{"compound": "Hf4Al intermetallic", "space_group": "I4/m, tetragonal", "method": "r2SCAN", "remark": "doubtful", "ρ(300 K) [μΩ-cm]": 105.6}
{"compound": "SrLuZn2Si2", "space_group": "P-3m1", "system": "on the lattice of SrLaZn2Si2", "method": "PBEsol", "ρ(300 K) [μΩ-cm]": 53.6}
{"compound": "HfGaAl2 intermetallic", "space_group": "P4/mmm, tetragonal", "method": "PBEsol", "ρ(300 K) [μΩ-cm]": 9.7}
{"compound": "Sc3NiAl5", "space_group": "P-62m", "system": "on the lattice of La3NiAl5", "method": "r2SCAN", "ρ(300 K) [μΩ-cm]": 49.9}
{"compound": "zirconium oxide Zr3O", "space_group": "R-3c, rhombohedral", "system": "on the lattice of Zr3N", "method": "r2SCAN", "remark": "doubtful", "ρ(300 K) [μΩ-cm]": 59.3}
{"compound": "SrCu2Al3 intermetallic", "space_group": "P6/mmm, hexagonal", "system": "on the lattice of SrAg2Al3", "method": "PBEsol", "ρ(300 K) [μΩ-cm]": 15.0}
{"compound": "TaSiAs", "space_group": "P4/nmm", "method": "r2SCAN", "ρ(300 K) [μΩ-cm]": 42.0, "experiment": "TaSiAs (P4/nmm): resistivity = 154 μΩ cm (nanostructure, 255 nm, 300 K, four-terminal resistance)"}
{"compound": "Ca2Mg3Au intermetallic", "space_group": "R-3m, rhombohedral", "method": "PBEsol", "ρ(300 K) [μΩ-cm]": 15.5}
{"compound": "PtPd intermetallic", "space_group": "I4_1/amd, tetragonal", "method": "r2SCAN", "ρ(300 K) [μΩ-cm]": 16.2}
{"compound": "Sr2IrGa", "space_group": "R3m", "method": "r2SCAN", "ρ(300 K) [μΩ-cm]": 27.0}
{"compound": "NbTa", "space_group": "Cmmm", "system": "on the lattice of NbMo", "method": "r2SCAN", "ρ(300 K) [μΩ-cm]": 13.7, "experiment": "unstrained Nb0.5Ta0.5 (alloy, Im-3m): resistivity = 16.66 μΩ cm (300 K, drawn wire)"}
{"compound": "MoW3 intermetallic", "space_group": "P2/m, monoclinic", "method": "r2SCAN", "ρ(300 K) [μΩ-cm]": 5.3}
{"compound": "Ba2SrSc intermetallic", "space_group": "F-43m, cubic", "method": "PBEsol", "ρ(300 K) [μΩ-cm]": 85.2}
{"compound": "Ta2AsP", "space_group": "Imm2, orthorhombic", "method": "r2SCAN", "remark": "doubtful", "ρ(300 K) [μΩ-cm]": 22.5}
{"compound": "PtAgCuAl3", "space_group": "Pmm2", "method": "PBEsol", "ρ(300 K) [μΩ-cm]": 9.6}
{"compound": "Nb2Ta4Mo3", "space_group": "P-3m1", "method": "PBEsol", "ρ(300 K) [μΩ-cm]": 10.8}
{"compound": "TaNbWMo intermetallic", "space_group": "P4mm, tetragonal", "method": "r2SCAN", "ρ(300 K) [μΩ-cm]": 5.0}
{"compound": "molybdenum silicide MoSi", "space_group": "P2_13, cubic", "method": "r2SCAN", "remark": "doubtful", "ρ(300 K) [μΩ-cm]": 96.5}
{"compound": "vanadium ruthenium germanide VRuGe", "space_group": "P-6m2, hexagonal", "method": "PBEsol", "ρ(300 K) [μΩ-cm]": 42.7}
{"compound": "NiPdGaAl intermetallic", "space_group": "F-43m, cubic", "method": "r2SCAN", "ρ(300 K) [μΩ-cm]": 11.1}
{"compound": "Ag3CuAl6", "space_group": "P-3m1", "method": "PBEsol", "ρ(300 K) [μΩ-cm]": 10.2}
{"compound": "La2RuZn3", "space_group": "R-3m", "method": "PBEsol", "ρ(300 K) [μΩ-cm]": 76.8}
{"compound": "Ti3Mo2Cu", "space_group": "P4/mmm", "method": "PBEsol", "ρ(300 K) [μΩ-cm]": 35.6}
{"compound": "IrCu", "space_group": "R-3m", "method": "r2SCAN", "remark": "doubtful", "ρ(300 K) [μΩ-cm]": 13.0}